DFT results

compound, space group, case, experiment, method, remark, result
Cu3Au-type Cu₃Pt (111) surface, -, 4.2 Å thick, -, DFT (PBEsol), -, surface formation energy 1.78 J m-2
BaCa₂As₂ (100) surface, Cmc2₁, 6.9 Å thick, -, WC, doubtful: it includes the strain energy of another functional's geometry, surface formation energy 0.85 J m-2
TaVN2, P3, -, -, DFT (LDA), -, D(E) averaged from about 0.4 eV below to about 0.4 eV above EF 0.346 states/eV per atom
1T-SnSSe, -, "two-dimensional crystal, 4-layer-thick film", -, PBE+D3(BJ), -, electron effective mass 0.36 mₑ
wurtzite AlP (101̄0) surface, P6₃mc, 13.4 Å thick, -, DFT (PBEsol), -, CBM depth below vacuum 4.04 eV
ordered Sn₀.₅Si₀.₂₅Ge₀.₂₅SSe, C2, -, -, DFT (PBEsol), -, mean atomic volume 26.8 A^3/atom
ordered Si₀.₅Ge₀.₅, C2/c, "neutral antisite Ge on the Si sublattice (Ge_Si), 32-atom supercell, Ge-rich conditions", -, MACE-MPA-0 (machine-learned potential), -, E_f 0.29 eV
BaAg2TiSe4, I222, "(001) surface, 4.2 Å film", -, CHGNet 0.3.0+D3(BJ) (machine-learned potential), -, surface formation energy 0.43 J m-2
AlBAs₂ (112̄0) surface, R3m, 5.5 Å thick, -, PBE0@PBE, -, ionization potential 5.01 eV
L12 Ag₃In, -, -, volume = 17.79 Å³/atom (diffraction), DFT (PBE), -, mean atomic volume 19.0 A^3/atom
CoNi₂ (0001) surface, P3̄m1, 18.0 Å thick, -, DFT (LDA), -, workfunction 5.28 eV
WC-type TaC, P-6m2, "Mo substituting for Ta, 1 in 18", -, DFT (PBEsol), -, D(E) averaged from about 0.4 eV below to about 0.4 eV above EF 0.695 states/eV per atom
Ge3AsP2, -, sheet, -, MACE-MPA-0+D3(BJ) (machine-learned potential), -, formation energy from the elements 0.11 eV per atom
Cu, -, "(110) slab, approx. thickness 10 Å, Ni instead of the outermost Cu", -, DFT (PBE), -, magnetization M 0.09 μB/atom
Nb4Se7Te, P3m1, -, -, PBE+D3(BJ), -, cell length a 3.447 Å; lattice parameter c 24.84 Å
tetragonal HfO₂ (100) surface, -, 7.1 Å thick, -, DFT (PBE), -, ionization potential 5.80 eV